First-principles data

Compound & Symmetry & Case & Theory & Remark & Result & experimental value \\
\hline
Al$_{2}$GaN$_{3}$ & P6$_{3}$mc, hexagonal & neutral V$_{Al}$ (site 2 of 2), cell size N$_{atoms}$ = 48 & DFT (PBE) & - & mean outward displacement of first-shell atoms from the defect site 0.231 Å; largest host-atom relaxation distance 0.256 Å & - \\
monoclinic GeP & C2/m & sheet, 2 layers & r2SCAN+D3(BJ) & - & average nearest-neighbor distance 2.335 Å; vertical distance between the top and bottom atoms 11.54 Å; average spacing between neighboring layers 6.659 Å & - \\
CsKSnCl6 & F-43m & (110) surface, 11.2 Å film & DFT (PBE) & - & computed min. direct gap 2.570 eV & - \\
matlockite-type PbFBr & - & free-standing 2D crystal, number of layers: 2 & vdW-DF & - & cleavage energy 0.33 J/m2 & - \\
CsCdF3 & R-3m & Au substituting for Cd, under +3% of biaxial strain in the (111) plane (on the ordered crystal's own axes), 25% Au & DFT (PBE) & - & computed largest eigenvalue gap in the neighborhood of the Fermi level 1.029 eV; computed occupied-unoccupied gap 0.620 eV & - \\
ZrSeTe & P3m1, trigonal & free-standing 2D crystal, number of layers: 2 & PBE+D3(BJ) & doubtful & work function 4.88 eV & - \\
In4Se3 & Pnnm & - & DFT (LDA) & - & length of lattice vector a 12.12 Å; cell length b 14.70 Å; c 4.093 Å; crystal density 6.343 g/cc; average nearest-neighbor distance 2.692 Å; average distance from Se to its 3 nearest neighbors 2.711 Å & a = 15.287, b = 12.306, c = 4.08 Å (powder X-ray diffraction, on the paper's own axes) \\
Zn$_{5}$S$_{2}$Se$_{2}$Te & Imm2, orthorhombic & - & HSE03 & - & computed min. direct gap 1.984 eV & - \\
GaInO$_{3}$(0001) slab & R$\bar{3}$, rhombohedral & 9.4 Å thick layer & PBE0@PBE & - & computed min. direct gap 4.210 eV & bulk GaInO3 (β-Ga2O3 type, C2/m): band gap = 3.3 eV (approximate) \\
C & Fd$\bar{3}$m, cubic & B$_{C}$, sublattice concentration 1/54 & PBE+D3 & doubtful & net spin magnetic moment per cell 0.279 μB; largest local spin magnetic moment μ$_{spin}$ 0.019 μB & - \\
ordered PtSe$_{1.5}$Te$_{0.5}$ & P3m1, trigonal & I$_{Se}$ (site 2 of 3), 3.7% I doping & rev-vdW-DF2 & - & DOS near E$_{F}$ (about ±0.4 eV) 0.370 states/eV per atom & - \\
Cu2Al3 & C2/m & (010) surface, 4.4 Å film & EAM (force field) & - & specific surface energy 1.45 J/m2 & - \\